Calculated properties

* Ag2Te3 (space group No. 43): r²SCAN volume 31.1 Å³/atom
* Cr2B (space group I4/mcm): r²SCAN volume 9.2 Å³/atom; vs experiment: volume = 9.67 Å³/atom (diffraction)
* FeAu (space group No. 221): rSCAN (remark: not the ground state; doubtful: it includes the strain energy of another functional's geometry) energy relative to the P4/mmm structure 123.7 meV/atom
* Ti3V3C4 (space group No. 156): PET-OMat-S (machine-learned potential) volume 11.5 Å³/atom
* Sc6WO12 (space group No. 148), +1% uniaxial strain along [1-100]: SCAN0 calculated smallest direct gap 5.854 eV
* SnGeS3, sheet, +2% biaxial strain in its plane: LDA ionization energy 5.82 eV
* LiEuBi (space group No. 194), on the lattice of LiBaBi: HSE06 net moment 2.33 μB/atom
* LaAu (space group P63/mmc): HSE06 calculated band gap 0.00 eV